When trigonal SrPbIn2Ge8N14 (P3, no. 143) is calculated with DD-RSH-CAM with spin-orbit coupling, the computed bandgap is 3.28 eV.
When hexagonal Zr5ZnSb3 (P63/mcm, no. 193) is calculated with r²SCAN, the computed bandgap is 0.00 eV.
In experiments on CoTe2 (Pnnm), the band gap is 0 eV (a metal, no gap). We ran r²SCAN+rVV10 on pyrite-type CoTe2 and found that its computed bandgap is 0.00 eV.
When cubic Ca3Pd4Pb13 (Pm-3n, no. 223) is calculated with r²SCAN, the computed bandgap is 0.00 eV.
We ran r²SCANh on tetragonal Cs2Au (P42/mnm, no. 136) and found that its computed bandgap is 0.00 eV.
When trigonal MgBe6N4 (P-3m1, no. 164) is calculated with HSE, the computed bandgap is 0.22 eV.
When monoclinic ordered Cs0.5Na0.5Ge0.5Si2.5As3 (P21/m, no. 11) is calculated with DD-r²SCANH with spin-orbit coupling, the computed bandgap is 2.18 eV.
We ran r²SCAN on triclinic CeTi14Sn4TcO40 (P-1, no. 2) and found that its computed bandgap is 1.26 eV.
We ran G0W0 with spin-orbit coupling on triclinic Ta3Sb5O16 (P1, no. 1) and found that its computed bandgap is 4.52 eV.
When BiRuO4 (P21/c) is calculated with HSE, the computed bandgap is 1.35 eV.
We ran G0W0 with spin-orbit coupling on K4AgBiSe (Imma) and found that its computed bandgap is 1.66 eV.
We ran HSE on Bi3GaO6 (Cmc21) and found that its computed bandgap is 3.61 eV.
When triclinic AgSb16F47 (P1, no. 1) (no spin) is calculated with optB86b-vdW, the computed bandgap is 2.21 eV.
When CsNaUS3 (Cmcm) is calculated with HSE, the computed bandgap is 2.75 eV.
When monoclinic GaCrO4 (C2/m, no. 12) is calculated with r²SCAN, the computed bandgap is 1.35 eV.
We ran HSE on monoclinic Y2O2(CO3) (C2/c, no. 15) and found that its computed bandgap is 6.16 eV.